DFT results

With DFT (r2SCAN), we obtain for K2NiF4-type rubidium tetrafluorozincate (I4/mmm, no. 139) a volume of 17 Å³ per atom.
With r2SCAN+U+rVV10, we obtain for trigonal LiMnRuCl$_6$ (P312, no. 149) a volume of 21 Å³ per atom.
With DFT (r2SCAN), we obtain for orthorhombic Lu$_3$AuO$_4$ (Cmcm, no. 63) a volume of 16 Å³ per atom.
Calculations on monoclinic NbReO$_6$ (P2$_1$/m, no. 11) with DFT (r2SCAN) yield a volume of 15 Å³ per atom.
With r2SCAN+rVV10, we obtain for monoclinic rubidium hexaiodostannate (P2$_1$/c, no. 14) a volume of 42 Å³ per atom. When Rb2SnI6 (Fm-3m) is measured, the volume is 43.36 Å³/atom (diffraction).
Calculations on Li4PdPt2O8 (C2/m) with DFT (r2SCAN) yield a volume of 10 Å³ per atom.
Calculations on double perovskite Ca$_2$CrOsO$_6$ with r2SCAN+rVV10 yield a volume of 11 Å³ per atom.
Calculations on Li7Ni2N3 (P6/mmm) with DFT (r2SCAN) yield a volume of 11 Å³ per atom.
With DFT (r2SCAN), we obtain for hexagonal LuCuSi (P6$_3$mc, no. 186) a volume of 17 Å³ per atom. In the lab, LuCuSi (P63/mmc) shows a volume of 17.33 Å³/atom (diffraction).
With DFT (r2SCAN), we obtain for hexagonal K$_5$AuAs$_2$ (P6$_3$/mmc, no. 194) a volume of 34 Å³ per atom. In experiments on it, the volume is 34.15 Å³/atom (diffraction).
With r2SCAN+rVV10, we obtain for SrV2O6 (Cmc21) (no spin) a volume of 12 Å³ per atom. In experiments on SrV2O6 (Pnma), the volume is 12.49 Å³/atom (diffraction).
Calculations on orthorhombic Cs$_3$AgSe$_2$ (Ibam, no. 72) with DFT (r2SCAN) yield a volume of 46 Å³ per atom.
Calculations on monoclinic Ba$_4$ZnRuO$_8$ (C2/m, no. 12) with DFT (r2SCAN) yield a volume of 16 Å³ per atom.
With DFT (r2SCAN), we obtain for monoclinic lithium magnesium germanate (P2/c, no. 13) a volume of 9 Å³ per atom.
With r2SCAN+U, we obtain for LiMn2O2(AsO4) (P-1) a volume of 11 Å³ per atom.
With DFT (PBE), we obtain for ScPdSn (Pnma) a volume of 20 Å³ per atom.